Sc2BiSbSe2 (P4mm)
functional: DFT-HSE06
mean atomic volume: 24.6 Å3/atom

PbCaF4 (I4_1/amd)
functional: DFT-HSE06
remark: without LO-TO splitting
highest Γ-point phonon frequency: 359 cm-1

CeZrPd2Sb2 (C2/m), under uniaxial strain of -3% in the [11-20] direction
functional: DFT-PBEsol
magnetic moment per atom: 0.00 μ_B/atom

D022 VAl3, (110) in-plane biaxial strain of +0.5%
functional: DFT-r2SCAN
a: 3.751 angstrom
cell parameter along the c axis: 8.282 angstrom
theoretical density: 3.758 g/cm^3
average distance from each atom to its closest neighbor: 2.644 angstrom
shortest V nearest-neighbour distance: 2.644 angstrom
maximum first-shell bond length around vanadium: 2.794 angstrom
experiment: unstrained VAl3 (D0_22, I4/mmm): a = 3.78, c = 8.33 Å

β-BaZrF6
functional: PET-OMat-S (machine-learned potential)
minimum optical phonon frequency ω_min at the Γ point (imaginary modes negative): 26.41 cm-1

PdCuS2 (Pmna)
functional: DFT-r2SCAN
ΔHf: -0.37 eV atom⁻¹

Na2LaScSeS3 (Pm)
functional: WC
theoretical lowest direct bandgap: 1.775 eV

TaHfMo4 (P-3m1), same cell size and shape as TaNbMo4
functional: optB88-vdW
density of electronic states g(E) within roughly 0.2 eV on either side of the Fermi level: 0.702 states/eV per atom

Cd2Hg4TeS3Se2 (P1)
functional: PET-OMAD-S (machine-learned potential)
ΔHf: -0.30 eV atom⁻¹

Cd2MnTe3 (P6_3mc)
functional: MACE-MPA-0 (machine-learned potential)
remark: not the ground state
bulk modulus: 38 GPa

BaCd2S3 (Immm), same cell size and shape as BaSr2S3
functional: DFT (LDA)
theoretical VBM–CBM gap: 0.25 eV

Al5InAs6 (P-31m), under uniaxial strain of -2% in the [1-100] direction
functional: DFT-PBEsol
mean atomic volume: 18.8 Å3/atom

LaEuPd6Au4 (Immm)
functional: DFT-PBEsol
theoretical density: 12.61 g/cm^3
average distance from each atom to its closest neighbor: 2.781 angstrom
a: 5.423 angstrom
lattice parameter b: 8.882 angstrom
cell parameter along the c axis: 9.388 angstrom
mean bond length between the Eu site and its 18 nearest neighbours: 3.377 angstrom

TaSe2 (R-3m)
functional: HSE06+D3(BJ)
mean atomic volume: 20.7 Å3/atom
experiment: TaSe2 (P63/mmc): volume = 21.75 Å³/atom (diffraction)

LuSiS (P4/nmm)
functional: DFT-PBEsol
mean atomic volume: 18.2 Å3/atom

K3SbTe4 (I-43m)
functional: vdW-DF-C09
mean atomic volume: 36.0 Å3/atom

antiperovskite Ca3PbO (Pm-3m)
functional: DFT-HSE06
theoretical VBM–CBM gap: 0.41 eV

ZrPt3S8 (P-3m1)
functional: PET-OMat-S+D3(BJ) (machine-learned potential)
ΔHf: -0.69 eV atom⁻¹

AlNbO4 (I-4m2), initial space group Imm2
functional: r2SCAN+D3(BJ)
remark: without LO-TO splitting
highest Γ-point phonon frequency: 714 cm-1

Nb2Ti2CN2 (Imm2)
functional: DFT-PBEsol
electron-phonon resistivity at 300 K: 39.0 μΩ-cm

Rb2CaCd2O4 (C2/m)
functional: MACE-MPA-0+D3(BJ) (machine-learned potential)
bulk modulus: 44 GPa

K2RbSc3S6 (Cm)
functional: DFT-PBEsol
Voigt–Reuss–Hill shear modulus: 30.60 GPa
Young's modulus (Voigt–Reuss–Hill average): 76.64 GPa
νH: 0.253
longitudinal wave speed cL in a polycrystal: 5.572 km s⁻¹
transverse elastic wave velocity in the polycrystal: 3.206 km s⁻¹

ScPO4 (P2_1/c)
functional: DFT (LDA)
harmonic mean of the directional hole effective masses: 1.133 m0

Mo7Ag (P4/mmm)
functional: MACE-MPA-0 (machine-learned potential)
minimum optical phonon frequency ω_min at the Γ point (imaginary modes negative): 89.14 cm-1